First-principles data

rammelsbergite (NiAs2) in Pnnm by PBEsol => EPC constant λ 0.278, average distance an electron travels between collisions at 300 K 10.19 nm
GeMnRb2S4 in I-42m, no. 121, with the lattice vectors of Rb2MnSnS4 by HSE06 => magnetic moment 0.00 μB/atom
CsLi2RbS4Zn2 in C2, no. 5 by PBEsol => harmonic mean of the directional hole effective masses 0.681 m₀, polycrystalline shear modulus in the Voigt-Reuss-Hill approximation 14.96 GPa, VRH-averaged elastic modulus E 39.47 GPa, highest zone-center phonon frequency of the computed cell 362.8 1/cm, excess enthalpy over a mechanical mixture of C2/c RbLiZnS2 and C2/c CsLiZnS2 3.019 meV/atom, isotropic Poisson ratio (VRH) 0.320
HfSi2Zr in Amm2, no. 38, with the lattice vectors of HfZrGa2 by PBEsol => near-Fermi-level density of states (DOS, window half-width ≈ 0.2 eV) 0.282 states/eV per atom, ⟨v_F⟩ 4.431 10⁵ m/s, directionally averaged bare plasma frequency 3.296 eV, orientation-averaged ρλ product 26.44 10⁻¹⁶ Ω m²
Ca2LiPd2 in Immm, no. 71 by MACE-MPA-0 (machine-learned potential) => incompressibility 48 GPa
GeLi2MgS2Se2 in C2, no. 5 by MS-PBEl (remark: doubtful) => harmonic mean of the directional hole effective masses 1.606 m₀
GeLi2RaSe4 in I-42m, no. 121, -0.8% biaxial strain parallel to (001) by LMBJ => calculated band gap 2.35 eV
PtPdAgSi in P4mm by PET-OMat-S (machine-learned potential) => lowest zone-center optical phonon frequency (negative if imaginary) 61.87 1/cm
FeSbV in P63/mmc, no. 194 by PBEsol (remark: doubtful) => spin polarization near the Fermi level 12.39 %, maximum spin magnetic moment on a single atom 0.330 μB
CrFe2Rh in I4/mmm, no. 139 by PBEsol (remark: doubtful) => lowest zone-center optical phonon frequency (negative if imaginary) 176.3 1/cm
As2BaCaP2 in P-1, no. 2 by PBEsol => density 4.519 g cm⁻³, average nearest-neighbor distance ⟨d_NN⟩ 2.586 Å, unit-cell edge length a 6.019 Å, b 6.065 Å, length of lattice vector c 8.918 Å, average distance from Ba to its 12 nearest neighbors 3.342 Å
LiNO3 in R-3c by PBEsol (remark: without LO-TO splitting) => maximum zone-center phonon frequency (no LO-TO splitting) 1385 1/cm [lab value: highest zone-centre phonon 1385 cm⁻¹ (single crystal, polarized Raman spectroscopy)]
Au3CaCu2 in P6/mmm, no. 191 by GAM => near-Fermi-level density of states (DOS, window half-width ≈ 0.2 eV) 0.386 states/eV per atom
B2PSb in R3m, no. 160, +0.5% axial strain in the [0001] direction by LDA => mean atomic volume 14.7 Å³ per atom
half-Heusler IrSbTi in F-43m, no. 216, -1.2% axial strain in the [110] direction by PET-OMAD-S+D3(BJ) (machine-learned potential) => E_strain 0.917 meV/atom, uniaxial stress σ (positive in tension) -1.403 GPa
CsKScBiTe4 in P2/m by PBEsol => static dielectric constant κ 20.9
Mn2Si2Y in I4/mmm, no. 139 by HSE06 (remark: doubtful) => E_f -0.56 eV per atom
CdInLiSe3 in Cm, no. 8, +2.4% biaxial strain parallel to (001) by r²SCAN (remark: without LO-TO splitting) => maximum zone-center phonon frequency (no LO-TO splitting) 358 1/cm
AlGaN3Sc in I4mm, no. 107, +1.5% biaxial strain parallel to (110) by r²SCAN (remark: without LO-TO splitting) => maximum zone-center phonon frequency (no LO-TO splitting) 716 1/cm
MnGa4 in Im-3m, -1% biaxial strain in the (111) plane by PBEsol+DMFT => largest long-lived d-shell local moment in the paramagnetic state 0.642 μB, maximum equal-time d-shell moment 1.994 μB, mass enhancement factor 1.667
Pd by LDA => C44 78.91 GPa, isotropic Poisson ratio (VRH) 0.385, v_L (polycrystal) 4.918 km/s, speed of sound (shear waves, polycrystal) 2.128 km/s, Debye temperature from elastic constants 295.6 K [lab value: C44 71.2 GPa (fcc, 0 K), Poisson's ratio 0.39 (polycrystal, 295 K), longitudinal speed of sound 4.599 km/s (298 K, quasi-isotropic), transverse speed of sound 1900 m/s (fcc), Debye temperature 275 K (fcc, calorimetric, approximate)]
Co3IrRu2Ta2 in C2/m, no. 12 by PBEsol => mean atomic volume 13.2 Å³ per atom
In4SSe3 in Cm, no. 8 by BEEF-vdW => m_e* 0.13 m₀
Cd7ZnTe8 in P3m1 by r²SCAN => E_f -0.55 eV per atom
K6S2Se in I4/mmm, no. 139 by r²SCAN (remark: doubtful) => harmonic mean of the directional hole effective masses 7.986 m₀
MnIrRhSn in Pmmm, on the lattice of MnCoIrSn by LDA => magnetic moment 0.95 μB/atom
Nb3Ru in Immm, no. 71 by r²SCAN+SOC => E_f -0.23 eV per atom
Pb2Si in P3m1, no. 156 by PET-MAD-S 1.6 (machine-learned potential) => mean atomic volume 33.9 Å³ per atom
Cu3Pt2 in R-3m, no. 166, (0001) biaxial strain, ε_∥ = +2.4%, ε_⊥ = 0 by MEAM (force field) => E_strain 20.99 meV/atom, mean in-plane stress (negative in compression) 9.598 GPa
C4Hf2NbTa in P2/m, no. 10 by optB86b-vdW => E_f -0.89 eV per atom
Mg7ZnO8 in Pmmm by MVS => calculated min. direct gap 5.223 eV
As3B4In2N3 in P3m1, no. 156 by r²SCAN+SOC => E_f -0.10 eV per atom